Calculated properties

chalcopyrite CuGaSe₂(110) (9.8 Å slab) was studied in PBEsol, where its electron affinity equals 4.12 eV. Experiment gives CuGaSe2 (I-42d) an electron affinity of 4 eV.
zinc-blende GaP(110) (13.5 Å slab) was studied in PBEsol, where its electron affinity equals 4.45 eV. Experimentally, the (110) surface of GaP (F-43m) has an electron affinity of 3.74 eV ((110) face, photoemission ionisation energy less the band gap).
tetragonal K₂MgH₂F₂(001) (#139) (6.6 Å slab) was studied in PBEsol, where its electron affinity equals 0.74 eV.
Within PBE, monoclinic Sc₂TiSiO₇(010) (#8) (8.7 Å slab) is found to have an electron affinity of 2.46 eV.